Compound; Symmetry; Method; Result; experiment
CoAu2CuSn2; #12; PET-OMat-S (machine-learned potential); "polycrystalline shear modulus in the Voigt-Reuss-Hill approximation 30.54 GPa; Young's modulus E in the Hill approximation 82.83 GPa; polycrystalline Poisson's ratio ν (Hill average) 0.356; v_L (polycrystal) 3.449 km s⁻¹; transverse sound velocity v_t of the polycrystalline aggregate 1.631 km s⁻¹; elastic Debye temperature θ_D 207.8 K"; -
Ca2FeMoO6; Fm-3m; r2SCAN+SOC; "density of states N(E) averaged over approximately E_F ± 0.2 eV 0.162 states/eV per atom; largest local spin magnetic moment μ_spin 3.930 Bohr magnetons; maximum magnitude of the site-projected orbital moment 0.031 Bohr magnetons"; Ca2FeMoO6 (P21/c): ordered moment 4 μB (for Fe, neutron diffraction)
Pb2H2Cl4; #14; r2SCAN+rVV10; cell volume per atom 26 A^3/atom; -
NbCo3Al2; #123; GGA-PBEsol; cell volume per atom 12 A^3/atom; -